Simulation summary

compound, symmetry, system, experiment, functional, remark, cell volume per atom [Å^3/atom]
Ag₃AuCu₂Sn₂, "Amm2, no. 38", -, -, GGA-PBE, -, 18
N₂OSi₂, "Cmc2₁, no. 36", +1% strain applied along the [001] axis, unstrained N2OSi2 (Cmc21): volume 11.81 Å³/atom (diffraction), PBEsol+D3, -, 12
NiAs-type NbS, -, -, volume 15.42 Å³/atom (diffraction), r2SCAN meta-GGA, doubtful: it relaxed to a cell whose proportions differ from the given one's by over 8%, 16
Ge2ZrTiO6, Pmm2, at 6 GPa, -, GGA-PBEsol, -, 12
AsTi, "Fm-3m, no. 225", biaxially strained by -3% in the (001) plane, -, PET-OMat-S (machine-learned potential), -, 17
O₄TiV, "I4₁md, no. 109", -, -, MACE-MPA-0 (machine-learned potential), -, 11
A15 Nb3Pt, Pm-3n, -, volume 16.96 Å³/atom (diffraction), GGA-PBEsol, -, 17
Mg3FeAl9Si5, P-62m, -, volume 16.80 Å³/atom (diffraction), GGA-PBE, -, 17
rhombohedral Al₄C₃, "R-3m, no. 166", +1% strain applied along the [0001] axis, unstrained Al4C3 (R-3m): volume 11.42 Å³/atom (diffraction), PBE+D3(BJ), -, 12
AgGaTi2O6, P4/mmm, -, -, MACE-MPA-0 (machine-learned potential), -, 12
CdCu₂S₄Ti, "I-42m, no. 121", -, -, GGA-PBE, -, 21
ordered K₀.₅Na₀.₅MgAs, "P4mm, no. 99", biaxially strained by -1.5% in the (100) plane, -, PET-OMAD-S (machine-learned potential), -, 24
Fe₅O₈Zn, "F-43m, no. 216", -1.2% strain applied along the [110] axis, -, PET-OMat-S (machine-learned potential), -, 11
C₄VZr₃, "Pm-3m, no. 221", -, -, rev-vdW-DF2, -, 12
Ba2ZrTiO6, P4mm, -1% biaxial strain in the (110) plane, -, rigid-ion Morse (force field), doubtful, 14
MoNTi, "Imma, no. 74", -0.5% strain applied along the [010] axis, -, GGA-PBEsol, -, 12
O₈Ti₃W, "C222, no. 21", biaxially strained by -3% in the (010) plane, -, GGA-PBEsol, -, 12
MoS₄Zr, "Cmmm, no. 65", at p = 2 GPa, -, r2SCAN meta-GGA, -, 21
CdHf₂, "I4/mmm, no. 139", -, -, PET-OMat-S (machine-learned potential), -, 22
MgZn5O6, P3m1, -, -, r2SCAN meta-GGA, -, 12
Ca₂OTe, "R-3m, no. 166", -, -, GGA-PBE, -, 22
Cd₂S₃Zn, "Imm2, no. 44", -, -, GGA-PBEsol, -, 23
CoMn₂Ni, "P2/m, no. 10", biaxially strained by -2.4% in the (001) plane, -, SevenNet-0 (machine-learned potential), -, 10
Ge, -, -, "volume 22.64 Å³/atom (298 K, diffraction)", DFT-LDA, -, 22